Compound & Symmetry & Functional & Remark & Calculated VBM–CBM gap [eV] & lab value \\
\hline
EuMgO8Si2Sr2 & P-3, No. 147 & HSE06 hybrid DFT & - & 3.26 & - \\
GeLi3Rh3Sn2TiZr2 & I-4m2, No. 119 & DD-r2SCANH with spin-orbit coupling & - & 1.60 & - \\
Cs2Te & P-3m1, No. 164 & HSE06+D3 & - & 2.42 & Cs2Te (Pnma): band gap = 3.3 eV \\
Sc3SnN & Pm-3m & DFT (PBEsol) & - & 0.00 & - \\
chalcopyrite BeN2Si & - & GW (G₀W₀@r2SCAN) & - & 5.72 & - \\
AlO4V & P2/c, No. 13 & DD-RSH-CAM & - & 3.54 & - \\
BaSn19Sr3Zn4 & R3, No. 146 & HSE06 hybrid DFT & - & 0.24 & - \\
PbZrMoO6 & R3m & HSE06 hybrid DFT & - & 3.17 & - \\
AlInMnS4 & I-4, No. 82 & HSE06 hybrid DFT & - & 3.28 & - \\
CdNd2Te4 & Fd-3m, No. 227 & r2SCAN+rVV10 & 4f levels left out & 0.18 & - \\
BaMnAlF7 & C2/c & r2SCAN+U & - & 4.97 & - \\
CaS4Se4Sn2Sr5 & Cm, No. 8 & G0W0 with spin-orbit coupling & - & 1.09 & - \\
Al6Ni5O14 & C2/m, No. 12 & HSE06 hybrid DFT & - & 4.92 & - \\
GeInO6Ta & P312, No. 149 & r2SCAN meta-GGA & - & 3.35 & - \\
Br2CdI2TeZn2 & I-4m2, No. 119 & r2SCANh & - & 2.64 & - \\
In2GaAsSe3 & P3m1 & HSE06+D3 & - & 1.28 & - \\
Cs4BaSr3Sb3AsO12 & P3 & r2SCAN meta-GGA & - & 3.30 & - \\
Al2CdO4 & Pnma, No. 62 & HSE06 hybrid DFT & - & 4.44 & - \\
Cs2Ge3Hf3O16RbSb & Cc, No. 9 & r2SCANh & - & 5.21 & - \\
CoB & F-43m & HSE06 hybrid DFT & - & 0.74 & CoB (Pnma): band gap = 0 eV (a metal, no gap) \\
F2SSr2 & P-3m1, No. 164 & PBE0 & - & 5.38 & - \\
3R-CuGaO2 & - & r2SCAN+D4 & - & 1.34 & band gap = 2.55 eV (powder, optical absorption) \\
Mo3O12Rb2Te & P31c, No. 159 & G0W0 with spin-orbit coupling & - & 4.55 & - \\
GeO4Ti & Cmmm, No. 65 & HSE06 hybrid DFT & - & 2.90 & - \\
Si3H4 & P21/m & GW (G₀W₀@r2SCAN) & - & 3.97 & - \\
CdGe4Si4S & R3m & r2SCAN meta-GGA & - & 0.85 & - \\
Ga2OSe2 & Cmc21 & HSE06 hybrid DFT & - & 3.20 & - \\
Ga16W2O24Se3S & Pm & HSE06+D3 & - & 2.12 & - \\
Al4O12Si3 & I4122, No. 98 & HSE06 hybrid DFT & - & 6.71 & - \\
AsNaSe2 & Cc, No. 9 & HSE06 hybrid DFT & - & 1.75 & AsNaSe2 (Pc): band gap = 1.75 eV (powder, optical absorption edge) \\
SiO2 & C2/m & r2SCAN meta-GGA & - & 6.45 & SiO2 (amorphous, fused silica): band gap = 8.9 eV \\
Ga2IrZn & P42nm, No. 102 & HSE06 hybrid DFT & - & 0.52 & - \\